LDA run on NiCN2 [R-3m], -1.5% biaxial strain in the (0001) plane finished: net magnetic moment = 0.00 μB/atom
r2SCAN run on HfNbMo [Imma, orthorhombic] finished: electron-phonon coupling constant λ = 0.437, electrons' mean free path at 300 K = 4.942 nm
LDA run on Mg3HgS4 [Cmmm, orthorhombic] (remark: doubtful: it includes the strain energy of another functional's geometry) finished: formation energy = -1.19 eV/atom
SevenNet-l3i5 (machine-learned potential) run on PdIn2 [Fm-3m, cubic] finished: formation energy = -0.42 eV/atom
r2SCAN run on Ti6O [P-31m], +1% uniaxial strain along [11-20] finished: mean transverse strain = -0.305 %
HSE06 run on wurtzite SiGe [P63mc, hexagonal], +2.4% shear, axes [11-20] and [0001] finished: calculated smallest direct gap = 1.035 eV, energy relative to the unstrained cell = 1.956 meV/atom, shear stress = 1.222 GPa
MACE-MPA-0 (machine-learned potential) run on NiCu3Al4 [P4/mmm, tetragonal] (remark: doubtful: it relaxed to a cell whose proportions differ from the given one's by over 8%) finished: lowest optical phonon at the zone centre (negative if imaginary) = 78.40 cm⁻¹
r2SCAN run on half-Heusler LiCdP [F-43m] finished: volume = 18.8 Å³/atom
r2SCAN run on BAl4Sb5 [Cm, monoclinic] (remark: without LO-TO splitting) finished: highest zone-center phonon frequency = 522 cm-1
r2SCAN+D3(BJ)-ATM+SOC run on SrGaTlS4 [P4/nbm, tetragonal] finished: formation energy = -1.10 eV/atom
r2SCAN run on calcium magnesium oxide [Pmmn, orthorhombic], +1.6% (001) biaxial strain finished: energy relative to the unstrained cell = 5.253 meV/atom, mean in-plane stress, positive in tension = 4.441 GPa
SevenNet-0 (machine-learned potential) run on Cu2Zn3O5 [R3m] finished: elastic constant C44 = 22.64 GPa, Poisson's ratio (Hill average) = 0.403, longitudinal speed of sound in a polycrystal = 5.411 km/s, transverse speed of sound in a polycrystal = 2.177 km/s, elastic Debye temperature = 319.6 K
HSE06 run on Rh3Sn [P63/mmc, hexagonal], at the lattice parameters of Ni3Sn (remark: doubtful) finished: density of states within about 0.2 eV of the Fermi level = 0.441 states/eV per atom
HSE06 run on NaScTe2 [P63/mmc, hexagonal] finished: calculated smallest direct gap = 2.133 eV
SevenNet-l3i5 (machine-learned potential) run on V2SiSb3 [P-4m2] (remark: without LO-TO splitting) finished: highest zone-center phonon frequency = 312 cm-1
SCAN+rVV10 run on Hf2SnS4Se2 [P-3m1, trigonal], +1.8% shear, axes [0001] and [1-100] finished: energy relative to the unstrained cell = 0.133 meV/atom, shear stress = 0.114 GPa
PBEsol run on SrCa2PbSe4 [P2/m, monoclinic] finished: mean electronic relative permittivity = 7.110, long-wavelength refractive index (mean over directions) = 2.667
MACE-MPA-0 (machine-learned potential) run on BaB2ZrS3O3 [P1, triclinic] finished: volume = 17.8 Å³/atom
HSE06 run on barium disilicide [P6/mmm, hexagonal], -1% (11-20) biaxial strain finished: lowest optical phonon at the zone centre (negative if imaginary) = -102.9 cm⁻¹
r2SCAN run on KC2S2 [I4/mmm] finished: static dielectric constant = 5.7
optB88-vdW run on Sc3CoAl3Ga2 [P-62m, hexagonal] finished: calculated band gap = 0.00 eV
PBEsol+SOC run on GaTiO [P4/nmm] finished: density of states within about 0.2 eV of the Fermi level = 0.497 states/eV per atom
r2SCAN run on Mn3Ge [I4/mmm, tetragonal], +1% (100) biaxial strain (remark: not the ground state) finished: volume = 13.3 Å³/atom
vdW-DF3-opt1 run on LaAgPdAu [Pmmm, orthorhombic] finished: formation energy = -0.46 eV/atom
Stillinger-Weber (force field) run on HgCdTe2 [Cm, monoclinic] finished: lowest optical phonon at the zone centre (negative if imaginary) = 42.72 cm⁻¹
BEEF-vdW run on CsKRbIrH6 [F-43m, cubic] finished: volume = 17.6 Å³/atom
r2SCAN+D3(BJ) run on LiHgBr3 [C2/m], -1% biaxial strain in the (001) plane finished: volume = 28.5 Å³/atom
PBEsol+D3(BJ) run on silver(I) iodide [P-3m1, trigonal] (remark: without LO-TO splitting) finished: highest zone-center phonon frequency = 139 cm-1; vs experimental value: AgI (P63mc): highest zone-centre phonon = 112 cm⁻¹ (nanostructure, Raman scattering)
HSE06 run on Ba6SrMg2Ca3 [Imm2, orthorhombic] finished: volume = 49.5 Å³/atom
MACE-MPA-0 (machine-learned potential) run on FeCoB [Ima2] finished: formation energy = -0.30 eV/atom
GW (G0W0 from r2SCAN) run on MgCd4Se2Te3 [R3m, rhombohedral], under an applied pressure of 2 GPa finished: calculated band gap = 1.42 eV
HSE06 run on ScBiOS2 [Ima2, orthorhombic] (remark: doubtful: it includes the strain energy of another functional's geometry) finished: formation energy = -1.56 eV/atom